Tl2BiAsCl8 (Immm) by HSEsol => calculated band gap 1.83 eV
CaGe (Cmcm), (001) face, film thickness 11.8 Å by LDA => calculated band gap 0.00 eV
AgAlSSe (Cc), (010) face, film thickness 8.2 Å by HSE06 => calculated band gap 2.84 eV
WMoS2Se2 (Cm) by GLLB-SC => calculated band gap 1.17 eV [lab value: WMoS2Se2 (alloy, P63/mmc): optical gap 1.74 eV (nanostructure, UV-Vis absorbance)]